Mo₂InSn₃ (space group Fmm2) by PBEsol → theoretical band gap 0.00 eV
HgSb₂ (space group I4₁22) by HSE06 → theoretical band gap 0.00 eV
Ba₂AgAsO₆ (space group I4/m) by r2SCAN+rVV10 → theoretical band gap 0.76 eV
LuBi₂O₄Cl (space group P4/mmm) by HSEsol → theoretical band gap 2.32 eV
FrKBr₂ (space group R-3m) by TASK → theoretical band gap 7.19 eV
Ir₃PtRh₄ (space group R-3m) by PBEsol+DMFT → theoretical band gap 0.00 eV
LaBiAl2O6 (space group Imm2), +3% uniaxial strain along [100] by RS-DDH+SOC → theoretical band gap 4.74 eV
CaBr₃ (space group P-1), lattice fixed to that of SrBr₃ by GW (G₀W₀@r2SCAN) → theoretical band gap 3.89 eV
aluminum diboride (AlB₂) (space group P6/mmm), under uniaxial strain of -1% in the [0001] direction by OFR2 → theoretical band gap 0.00 eV
ScGeSe₃ (space group R-3) by MS2 → theoretical band gap 1.35 eV
K2GeCl6 (space group I4/m), +4.5% shear strain between [100] and [001] by evGW@r2SCAN → theoretical band gap 5.71 eV
CdTiWO₆ (space group P312) by GW (G₀W₀@r2SCAN) → theoretical band gap 4.33 eV
K₂TlVSe₄ (space group I-42m), under uniaxial strain of -2% in the [001] direction by WC → theoretical band gap 1.24 eV
Zr₄As₃PTe₂Se₂ (space group P1) by HSE06 → theoretical band gap 0.00 eV
TaTiSi₂ (space group Pmn2₁), lattice fixed to that of ZrTiSi₂ by HISS → theoretical band gap 0.00 eV
beta′-molybdenum trioxide (space group P2₁/c), shear strain of +2.25% between the [010] and [001] directions by HSE06 → theoretical band gap 2.85 eV [experiment: unstrained MoO3 (orthorhombic layered, Pnma): band gap = 3.0 eV]
K₃TaS₂Se₂ (space group Fmm2), lattice fixed to that of Rb₃TaS₂Se₂ by HSE06 → theoretical band gap 3.20 eV
Bi3SbS4Br4 (space group P1), +1.2% biaxial strain in the (100) plane by r2SCAN+D3(BJ) → theoretical band gap 1.69 eV
ordered Rb₀.₅Na₀.₅LiSe (space group P4mm) by DD-PBE0 → theoretical band gap 3.46 eV
Pb₂SnSe₃ (space group Pmmn), lattice fixed to that of Pb₂SnS₃ by PBEsol → theoretical band gap 0.00 eV [experiment: Pb2SnSe3 (alloy, Fm-3m): band gap = 0.1 eV (film, doped, 2 K, infrared Landau-level magneto-spectroscopy)]
CIN (space group R3m), at 4 gigapascals by HSE06+D3 → theoretical band gap 5.15 eV
YNiIn₂ (space group Cmcm) by HISS → theoretical band gap 0.00 eV
LiCuIn₂Te₃Se (space group Cm) by r2SCAN → theoretical band gap 0.58 eV
MgGeS2 (space group P63mc), on the lattice of MgSnS2 by rVV10 → theoretical band gap 1.48 eV